When WTiRu6 [P-6m2] is calculated with r²SCAN, the mass per unit volume is 12.40 g/cc, the ⟨dNN⟩ is 2.667 Å, the unit-cell edge length a is 5.488 Å, the cell parameter along the c axis is 4.304 Å and the ⟨d⟩ from the Ti site to its 12 NNs is 2.703 Å.
When GaN (gallium mononitride) ((10-10)-plane biaxial strain: -1%) is calculated with GGA-PBEsol, the V/N is 11.2 A^3/atom. In experiments on unstrained GaN (P63mc), the volume is 11.52 Å³/atom (diffraction).